{"formula": "aluminum antimonide", "sg": "P4_2/mnm, No. 136", "case": "-1.5% uniaxial strain along [110]", "xc": "HSE06 hybrid DFT", "mean atomic volume [Å3/atom]": 30.7, "expt.": "unstrained AlSb (F-43m): volume 28.86 Å³/atom (diffraction)"}
{"formula": "AgCu2Al intermetallic", "sg": "P4/mmm, No. 123", "xc": "DFT-LDA", "remark": "doubtful: it relaxed to a cell whose proportions differ from the given one's by over 8%", "min. optical phonon freq. at Γ (imag. as negative) [cm-1]": 100.8}
{"formula": "AsSCl", "sg": "P63mc", "xc": "r2SCAN+D3(BJ)", "remark": "without LO-TO splitting", "highest-frequency Γ mode without LO–TO splitting [cm-1]": 358}
{"formula": "MnCo3Ga2 intermetallic", "sg": "P2/m, No. 10", "xc": "DFT (PBEsol)", "mean atomic volume [Å3/atom]": 11.3}
{"formula": "SnZnAg2S2Se2", "sg": "Fmm2, No. 42", "xc": "HSE12", "mean atomic volume [Å3/atom]": 24.8}
{"formula": "BaMgBiF", "sg": "P4/nmm", "xc": "DFT (PBEsol)", "min. optical phonon freq. at Γ (imag. as negative) [cm-1]": 58.55}
{"formula": "cadmium tin selenide Cd2SnSe4", "sg": "I-42m, No. 121", "xc": "r2SCAN meta-GGA", "unit cell dimension a [Å]": 6.104, "unit cell dimension c [Å]": 11.28, "mass per unit volume [g/cm^3]": 5.213, "mean nearest-neighbour (NN) spacing [Å]": 2.581, "mean nearest-neighbour (NN) distance of selenium for a coordination number of 3 [Å]": 2.624}
{"formula": "NbTa5C2N4", "sg": "Amm2, No. 38", "xc": "MACE-MPA-0 (machine-learned potential)", "B0 [GPa]": 296}
{"formula": "RaCaBr4", "sg": "C2/m", "xc": "SG4", "calculated band gap Eg [eV]": 3.83}
{"formula": "Sr2AsBr", "sg": "R-3m", "case": "+3.6% biaxial strain in the (0001) plane", "xc": "DFT (PBEsol)", "elastic strain energy [meV/atom]": 15.49, "⟨σ∥⟩ (tension positive) [GPa]": 2.077}
{"formula": "V6Mo3AlZn2 intermetallic", "sg": "Immm, No. 71", "xc": "MACE-MPA-0 (machine-learned potential)", "mean atomic volume [Å3/atom]": 13.9}
{"formula": "CsCaP", "sg": "P4/nmm", "case": "-0.5% biaxial strain in the (001) plane", "xc": "r2SCAN meta-GGA", "min. optical phonon freq. at Γ (imag. as negative) [cm-1]": 50.46, "mean high-frequency relative permittivity": 5.242, "isotropically averaged refractive index n(λ → ∞)": 2.290, "extraordinary minus ordinary refractive index": -0.043}
{"formula": "distrontium cuprate", "sg": "Immm, No. 71", "xc": "PBEsol+DMFT", "remark": "doubtful: the run may have ended in a false, metastable or unconverged electronic or spin state", "largest persistent d-electron local moment in the paramagnet [μ_B]": 0.137, "quasiparticle mass enhancement": 1.612}
{"formula": "scandium indium yttrium nitride ScInY2N4", "sg": "Cm, No. 8", "xc": "DFT (PBEsol)", "remark": "without LO-TO splitting", "highest-frequency Γ mode without LO–TO splitting [cm-1]": 586}
{"formula": "dimolybdenum nitride", "sg": "P6_3/mmc, No. 194", "xc": "HSEsol", "remark": "without LO-TO splitting", "highest-frequency Γ mode without LO–TO splitting [cm-1]": 617}
{"formula": "CsKCl2", "sg": "R-3m", "case": "on the lattice of CsAgCl2", "xc": "SCAN0", "calculated lowest direct band-gap energy E_dir [eV]": 5.199}
{"formula": "CGe2Si5", "sg": "I-42m, No. 121", "case": "+1.5% shear strain between [110] and [001]", "xc": "r2SCAN meta-GGA", "min. optical phonon freq. at Γ (imag. as negative) [cm-1]": 157.9}
{"formula": "ordered In0.2Al0.8N", "sg": "Imm2, No. 44", "xc": "DFT (PBEsol)", "harmonic average of the effective mass of holes over crystal directions [m_e]": 1.084, "Hill-averaged shear modulus GH [GPa]": 102.2, "E_Hill [GPa]": 259.2, "Poisson's ratio (Hill)": 0.268, "empirical Vickers hardness estimate [GPa]": 15.44}
{"formula": "AlB3P4", "sg": "Cm, No. 8", "case": "-0.8% biaxial strain in the (010) plane", "xc": "AM05", "calculated band gap Eg [eV]": 0.46}
{"formula": "tantalum pentoxide", "sg": "Cmmm, No. 65", "xc": "DFT (PBEsol)", "remark": "without LO-TO splitting", "highest-frequency Γ mode without LO–TO splitting [cm-1]": 855}
{"formula": "ordered Mg0.5Cd0.5O", "sg": "R-3m, No. 166", "xc": "PET-OMAD-S (machine-learned potential)", "Hill-averaged shear modulus GH [GPa]": 71.17, "E_Hill [GPa]": 183.3, "C11 [GPa]": 248.2, "C12 [GPa]": 87.16, "C13 [GPa]": 89.30, "C33 [GPa]": 271.2}
{"formula": "iron hafnium antimonide FeHfSb2", "sg": "P-3m1, No. 164", "xc": "HSE06 hybrid DFT", "mean atomic volume [Å3/atom]": 20.7}
{"formula": "tin mercury sulfide SnHgS2", "sg": "C2, No. 5", "xc": "DFT (PBEsol)", "mean atomic volume [Å3/atom]": 23.7}
{"formula": "Ru2Ni2CaBaGe4", "sg": "C222, No. 21", "xc": "DFT (PBEsol)", "remark": "without LO-TO splitting", "highest-frequency Γ mode without LO–TO splitting [cm-1]": 286}